With PET-OMat-S (machine-learned potential), we obtain for SrCa2Tl2As4 (C2/m) (with the lattice vectors of SrCa2In2As4) (remark: without LO-TO splitting) a highest-frequency Γ mode without LO–TO splitting of 195 cm⁻¹.
With PET-OMat-S+D3(BJ) (machine-learned potential), we obtain for CaZn7S5Se3 (P3m1) (remark: without LO-TO splitting) a highest-frequency Γ mode without LO–TO splitting of 344 cm⁻¹.
Calculations on lithium hafnate (Cmmm) with SevenNet-0+D3(BJ) (machine-learned potential) (remark: without LO-TO splitting) yield a highest-frequency Γ mode without LO–TO splitting of 643 cm⁻¹.
With HSE12s, we obtain for Au3InBi2 (I4/mmm) (remark: without LO-TO splitting) a highest-frequency Γ mode without LO–TO splitting of 124 cm⁻¹.
With PBEsol, we obtain for MgV2O6 (C2/m) (+1.6% biaxial strain in the (001) plane, other dimensions held) (remark: doubtful: this method may have relaxed the cell to another structure than the given one; without LO-TO splitting) a highest-frequency Γ mode without LO–TO splitting of 998 cm⁻¹. Experimentally, unstrained MgV2O6 (C2/m) has a highest zone-centre phonon of 925 cm⁻¹ (powder, Raman).
With HSE03, we obtain for MAX-phase niobium germanium carbide (remark: without LO-TO splitting) a highest-frequency Γ mode without LO–TO splitting of 633 cm⁻¹.
With LDA, we obtain for ZrCoAs (F-43m) (remark: without LO-TO splitting) a highest-frequency Γ mode without LO–TO splitting of 264 cm⁻¹.
With LDA, we obtain for PbSnSe2 (P4/mmm) (+1.6% biaxial strain in the (001) plane) (remark: without LO-TO splitting) a highest-frequency Γ mode without LO–TO splitting of 107 cm⁻¹.